Calculated properties

formula & space group & system & method & result & lab value \\
\hline
trigonal Li$_{2}$H$_{6}$PtO$_{6}$ & P$\bar{3}$, No. 147 & -1.5% biaxial strain in the (0001) plane & B1WC & theoretical direct gap E$_{g}$,dir 4.416 eV & - \\
GaTaSe4 & P2/c & on the lattice of InTaSe4 & HSEsol & theoretical direct gap E$_{g}$,dir 0.957 eV & - \\
monoclinic Pb$_{6}$S$_{5}$Se & C2/m, No. 12 & - & mTASK & theoretical direct gap E$_{g}$,dir 1.603 eV & - \\
tetragonal Al$_{3}$P$_{2}$As & P$\bar{4}$m2, No. 115 & at 3 GPa & DD-RSH-CAM & theoretical direct gap E$_{g}$,dir 2.145 eV & - \\
chalcopyrite beryllium silicon nitride & I$\bar{4}$2d, No. 122 & - & TASK & theoretical direct gap E$_{g}$,dir 4.841 eV & - \\
orthorhombic LiLu$_{2}$O$_{3}$H & Immm, No. 71 & on the lattice of LiLa2O3H & hybrid DFT (HSE06) & theoretical direct gap E$_{g}$,dir 4.227 eV & - \\
orthorhombic HfSi$_{2}$GeO$_{8}$ & Cmm2, No. 35 & - & vdW-DF-cx & theoretical direct gap E$_{g}$,dir 2.787 eV & - \\
cubic LiZrRhSn & F$\bar{4}$3m, No. 216 & -2.25% biaxial strain in the (001) plane & DFT (r2SCAN) & theoretical direct gap E$_{g}$,dir 1.853 eV & - \\
cubic ordered Sn$_{0.625}$Si$_{0.375}$ & P$\bar{4}$3m, No. 215 & - & HSE03 & theoretical direct gap E$_{g}$,dir 0.250 eV & - \\
tetragonal ordered MgS$_{0.2}$Se$_{0.8}$ & I4/mmm, No. 139 & +1.5% biaxial strain in the (001) plane, other dimensions held & GW (G0W0@r2SCAN) & theoretical direct gap E$_{g}$,dir 3.401 eV & - \\
monoclinic ordered Si$_{0.5}$Ge$_{0.5}$O$_{2}$ & Cc, No. 9 & +1.6% biaxial strain in the (001) plane & hybrid DFT (HSE06) & theoretical direct gap E$_{g}$,dir 6.622 eV & - \\
Al2AsSb & P-4m2 & - & r2SCANh & theoretical direct gap E$_{g}$,dir 1.508 eV & - \\
chalcostibite CuSbS2 & Pnma & +1.2% uniaxial strain along [100] & TPSSh & theoretical direct gap E$_{g}$,dir 1.500 eV & unstrained CuSbS2 (Pnma): smallest direct gap = 1.6 eV (300 K, optical absorption) \\
rhombohedral Ca$_{2}$LaNbO$_{6}$ & R3, No. 146 & +2% biaxial strain in the (0001) plane & DFT (PBEsol) & theoretical direct gap E$_{g}$,dir 3.803 eV & - \\
trigonal GeSn$_{2}$C$_{3}$ & P3m1, No. 156 & - & DFT (PBEsol) & theoretical direct gap E$_{g}$,dir 1.183 eV & - \\
orthorhombic Cu$_{2}$SiS$_{3}$ & Cmc2$_{1}$, No. 36 & -2% biaxial strain in the (001) plane & DFT (r2SCAN) & theoretical direct gap E$_{g}$,dir 1.609 eV & unstrained Cu2SiS3 (Cc): band gap = 2.56 eV (powder) \\
trigonal NaInZrF$_{6}$ & P312, No. 149 & - & HISS & theoretical direct gap E$_{g}$,dir 5.968 eV; G$_{Hill}$ 7.14 GPa; aggregate Young's modulus Y (VRH) 19.19 GPa; elastic stiffness constant C$_{11}$ 38.89 GPa; elastic stiffness constant C$_{12}$ 23.07 GPa; elastic stiffness constant C$_{13}$ 13.49 GPa & - \\
GaB2N2P & I-4m2 & +1.2% biaxial strain in the (001) plane & DFT-LDA & theoretical direct gap E$_{g}$,dir 0.918 eV & - \\
triclinic ordered Zn$_{0.5}$Cd$_{0.5}$Se$_{0.25}$S$_{0.75}$ & P1, No. 1 & - & DD-r2SCANH & theoretical direct gap E$_{g}$,dir 2.606 eV & - \\
monoclinic ordered Ga$_{0.25}$Al$_{0.75}$N & C2/m, No. 12 & - & DD-RSH-CAM & theoretical direct gap E$_{g}$,dir 5.570 eV & Ga0.25Al0.75N (alloy, wurtzite, P63mc): band gap = 5.25 eV (film, 300 K, deep-UV photoluminescence) \\
tetragonal CsRbMgSe$_{2}$ & I$\bar{4}$m2, No. 119 & - & hybrid DFT (HSE06) & theoretical direct gap E$_{g}$,dir 2.147 eV; median energy of optical transitions 5.717 eV & - \\
NaAlAsH & P63mc & -2% uniaxial strain along [11-20] & hybrid DFT (HSE06) & theoretical direct gap E$_{g}$,dir 3.393 eV & - \\
orthorhombic Pb$_{4}$SnTe$_{5}$ & Immm, No. 71 & - & r2SCAN+rVV10 & theoretical direct gap E$_{g}$,dir 0.748 eV & Pb0.8Sn0.2Te (alloy, Fm-3m): band gap = 0.21 eV (300 K, p-type, electrolyte contact, near-surface region, capacitance-voltage extrapolation) \\
trigonal ordered Sc$_{0.5}$Ga$_{0.5}$N & P3m1, No. 156 & - & DFT (PBEsol) & theoretical direct gap E$_{g}$,dir 2.279 eV & - \\